Computed values

CaCl2 in Fm-3m; LDA; bulk modulus 50 GPa
B2 CoAl; PBEsol (remark: without LO-TO splitting); top zone-centre optical mode 343 cm-1
VZn3 in Pm-3m; LDA; lowest zone-center optical phonon frequency (negative if imaginary) 162.9 cm-1
AlBP2 in P3m1, under uniaxial strain of -1.5% in the [1-100] direction; LDA; strain energy 2.174 meV/atom; uniaxial tensile stress (negative in compression) -3.044 GPa
MgNiAs in F-43m; LDA; lowest zone-center optical phonon frequency (negative if imaginary) 183.1 cm-1
TiTaMoAl5 in P4/mmm; PBEsol; lowest zone-center optical phonon frequency (negative if imaginary) 127.0 cm-1
Cr3Si-type V3Ge; PBEsol; a 4.705 Å; density 7.188 g/cm3; mean nearest-neighbour distance 2.422 Å; vs lab value: a = 4.77 Å (powder)
NaLi2Bi in Fm-3m; PBEsol; lowest zone-center optical phonon frequency (negative if imaginary) 128.2 cm-1; isotropic average of the lattice thermal conductivity tensor at room temperature 2.030 W/(m·K); average lattice thermal conductivity of the isotopically pure crystal at room temperature 2.057 W/(m·K)